Simulation summary

Compound  Symmetry  Case  measured  Theory  Remark  Result
monoclinic Si8C7Ge  Pm  C-site N (NC) (site 1 of 7), 7.14% N  -  DFT (PBE)  doubtful: the cells may differ in a second way, such as a distortion that only some of them made, so their differences needn't come from the stated change  near-Fermi-level density of states (DOS, window half-width ≈ 0.4 eV) 0.121 states/eV per atom
hexagonal K6MnSe4  P63mc  -  -  DFT (PBEsol)  -  largest on-site spin moment 4.151 μ_B
trigonal GeSi5  P3m1  neutral vacancy on the Ge sublattice (VGe), 24-atom cell  -  WC  -  theoretical energy separation between the highest filled and lowest empty states 0.000 eV
orthorhombic ordered Si0.5Ge0.5  Iba2  -  -  PET-OMAD-S (machine-learned potential)  -  E_form 0.13 eV per atom
monoclinic ordered Hf0.5Zr0.5Cl4  P2  -  -  DFT-LDA  doubtful: it includes the strain energy of another functional's geometry  E_form -2.00 eV per atom
Li3Ag  Fm-3m  (110) surface, 6.8 Å film  -  AM05  -  WF 2.96 eV
monoclinic ordered Ba0.5Sr0.5Al3.5Ga0.5  Cm  -  -  MACE-MPA-0 (machine-learned potential)  -  E_form -0.27 eV per atom
ordered Sb2S1.5Te1.5  -  Te-site Br (BrTe) (site 1 of 3) in a sheet, 1 in 6  -  DFT (PBEsol)  doubtful  total spin moment m_s of the cell 0.318 μ_B; largest on-site spin moment 0.020 μ_B
cubic LiRuGa2  Fm-3m  (110) face, 4.3 Å film  -  DFT (PBE)  -  E_surf 0.91 J m-2
In4ScAlAs2N4  P3m1  -  -  r2SCAN meta-GGA  -  E_form -0.31 eV per atom
tetragonal Ta2NbC3  I4/mmm  -  -  SevenNet-0 (machine-learned potential)  -  atomic volume 11.3 Å³/atom
α-MoB2  -  -  volume = 8.14 Å³/atom (diffraction)  PET-OMAD-S (machine-learned potential)  -  atomic volume 8.6 Å³/atom
rhombohedral CdPbSTe  R3m  (11-20) face, 6.3 Å film  -  DFT-LDA  doubtful: it includes the strain energy of another functional's geometry  E_surf 0.45 J m-2
MgZnO2  P-4m2  neutral Mg-on-Zn antisite, 64-atom cell  -  DFT (PBE)  -  avg. 1NN radial relaxation around the defect (+ outward, − inward) -0.017 Å; largest displacement magnitude among host-lattice atoms 0.019 Å
MnP-type ZrTe  Pnma  (100) face, 3.7 Å film  -  DFT (PBE)  -  WF 4.35 eV
monoclinic ordered Ge1.5Si1.5N4  C2  neutral Si self-interstitial (Si(i)), 28-atom cell  -  DFT (PBEsol)  -  largest displacement magnitude among host-lattice atoms 1.079 Å
monoclinic ordered Ta0.5Nb0.5Ru  P2/m  -  -  DFT (PBEsol)  -  lowest optical-branch frequency at the BZ center (negative for an imaginary mode) 62.36 1/cm
Mg3CdS4  R3m  In substituting for Cd, under -1.5% of biaxial strain in the (111) plane, 1 in 4  -  PBEsol+D3  doubtful  total spin moment m_s of the cell 0.926 μ_B
orthorhombic ordered Ge0.5Sn0.5O2  Cmmm  (010) face, 6.6 Å film  -  HSE06@PBE  -  ionization potential (IP) 9.07 eV
WS2  -  S-site P (PS) in a sheet, 1 in 24  -  DFT (PBEsol)  doubtful  WF 5.75 eV
trigonal ordered WS0.5SeTe0.5  P3m1  Se-site Br (BrSe) (site 3 of 4), 25% Br  -  rev-vdW-DF2  -  theoretical energy separation between the highest filled and lowest empty states 0.000 eV
Al3PAs2  P3m1  neutral Li interstitial, 24-atom cell  -  DFT (PBEsol)  doubtful  total spin moment m_s of the cell 0.314 μ_B; largest on-site spin moment 0.004 μ_B
rhombohedral LiAu  R-3m  -  -  DFT (PBEsol)  -  theoretical energy band gap 0.00 eV
trigonal K2As2SnS6  P-3  As-site Si (SiAs), 1 in 6  K2As2SnS6 (P-3): optical gap = 1.89 eV (at an unstated temperature, by diffuse reflectance, on a powder)  r²SCAN+rVV10  -  theoretical maximum gap around the Fermi energy 1.204 eV; theoretical energy separation between the highest filled and lowest empty states 0.000 eV
monoclinic Pt3PdGe2Si2  Pm  Ge-site Ga (GaGe) (site 2 of 2), 25% Ga  -  LDA (VWN)  -  near-Fermi-level density of states (DOS, window half-width ≈ 0.4 eV) 0.249 states/eV per atom
MgZn4Te5  Cm  neutral Zn vacancy (site 1 of 4), 30-atom cell, from the pure elements  -  DFT-LDA  doubtful: it includes the strain energy of another functional's geometry  formation energy E_f 2.41 eV
BaClBr  P4/nmm  neutral Br vacancy, 24-atom cell  -  DFT (PBE)  -  theoretical maximum gap around the Fermi energy 3.592 eV; theoretical energy separation between the highest filled and lowest empty states 0.265 eV
ZrWC2  P-6m2  (11-20) surface, 7.6 Å film  -  r2SCAN meta-GGA  -  WF 3.45 eV
tetragonal GaPSe4  I-4  (100) face, 12.0 Å film  -  DFT (PBE)  -  mean nearest-neighbor separation 2.261 Å; height difference between the highest and lowest nuclei in the film 11.69 Å; shortest interatomic distance d_min 2.087 Å
hexagonal ordered W0.5Mo0.5S2  P-6m2  Mo-site Cr (CrMo), under +3% of biaxial strain in the (0001) plane, 1 in 4  -  GFN1-xTB (tight binding)  -  theoretical energy separation between the highest filled and lowest empty states 0.196 eV
orthorhombic HfPtSi  Pnma  neutral antisite Pt on the Si sublattice (PtSi), 24-atom cell, from the pure elements  -  PET-OMat-S (machine-learned potential)  -  formation energy E_f 0.78 eV
Hf4S4Te3Se  -  sheet  -  RPBE  doubtful: it includes the strain energy of another functional's geometry  alloy formation energy referenced to the corresponding HfSSe and HfSTe sheets -0.135 meV atom⁻¹